Computed values

* hcp magnesium metal, under 2 GPa: PET-OMAD-S (machine-learned potential) (remark: without LO-TO splitting) top optical phonon 274 cm⁻¹ [observed: Mg (hcp, P63/mmc) at ambient pressure: highest zone-centre phonon = 7.23 THz (290 K, Γ3+ mode, from force-constant fit to measured phonon data)]
* RhTe (rhodium monotelluride) (space group P6$_3$/mmc, hexagonal): RPBE volume 20.8 Å³ per atom [observed: volume = 19.51 Å³/atom (diffraction)]
* Al$_3$AsSb$_2$ (space group P3m1, trigonal), under uniaxial strain of +1.5% in the [0001] direction: PET-OMAD-S (machine-learned potential) energy relative to the unstrained cell 1.780 meV/atom, uniaxial stress, positive in tension 1.411 GPa
* Sc$_2$Si (space group P6$_3$/mmc, hexagonal), in the unit cell of Sc$_2$Al: vdW-DF-cx density of states within about 0.2 eV of the Fermi level 1.389 states/eV per atom
* rock-salt zirconium monocarbide (space group Fm$\bar{3}$m, cubic): DFT-PBE density of states within about 0.2 eV of the Fermi level 0.153 states/eV per atom, mean Fermi velocity 5.610 10⁵ m/s, shear modulus (Hill average) 165.9 GPa, Young's modulus (Hill average) 399.4 GPa, elastic constant C11 470.1 GPa, elastic constant C12 102.2 GPa [observed: shear modulus = 162 GPa, Young's modulus = 390 GPa (293 K), C11 = 470 GPa (roughly, at room temperature, from phonon dispersion curves), C12 = 98.7 GPa (single crystal, 298 K, carbon-deficient, ZrC0.89 to ZrC0.94)]
* ScInN2 (space group R3m), +1.5% uniaxial strain along [11-20]: DFT-PBEsol shear modulus (Hill average) 45.96 GPa, Young's modulus (Hill average) 124.2 GPa, energy relative to the unstrained cell 1.343 meV/atom, uniaxial stress, positive in tension 2.017 GPa, Poisson's ratio (Hill average) 0.351
* zinc-blende AlP (space group F-43m), at 1.5 GPa: PET-MAD-S 1.6 (machine-learned potential) mean lattice thermal conductivity at 300 K 122.6 W/(m K), mean lattice thermal conductivity at 300 K with a single isotope of each element 122.6 W/(m K) [observed: AlP (F-43m) at ambient pressure: thermal conductivity = 0.9 W/(cm K), or 90 W/(m K) (300 K)]
* zinc-blende cadmium telluride, (001)-plane biaxial strain: +1%: PET-OMat-S+D3(BJ) (machine-learned potential) volume 34.9 Å³ per atom [observed: unstrained CdTe (F-43m): volume = 34.01 Å³/atom (diffraction)]
* antifluorite lithium selenide, under uniaxial strain of -1.6% in the [001] direction: DFT-PBE theoretical band gap 2.89 eV
* antifluorite sodium sulphide: mBJ mean electron mass 0.45 electron masses
* ordered Al$_{0.5}$Ga$_{0.5}$N (space group P$\bar{4}$m2, tetragonal): DFT-PBE volume 11.2 Å³ per atom
* ordered K$_{0.5}$Na$_{1.5}$O (space group Pn$\bar{3}$m, cubic): DFT-PBE volume 16.9 Å³ per atom
* perovskite KZnF3 (space group Pm-3m), at 6 GPa: DFT-r2SCAN volume 12.5 Å³ per atom [observed: KZnF3 (Pm-3m) at ambient pressure: volume = 13.29 Å³/atom (diffraction)]
* Mg$_2$SiO$_4$ (magnesium orthosilicate) (space group Fd$\bar{3}$m, cubic), under uniaxial strain of +1.6% in the [001] direction: PET-OMAD-S (machine-learned potential) energy relative to the unstrained cell 1.857 meV/atom, uniaxial stress, positive in tension 3.874 GPa
* rock-salt BaS (space group Fm-3m), -0.5% biaxial strain in the (001) plane: PW91 (remark: doubtful) mean electron mass 0.45 electron masses
* Li8SeS3 (space group Pm-3m): PET-OMat-S (machine-learned potential) energy of formation -1.33 eV per atom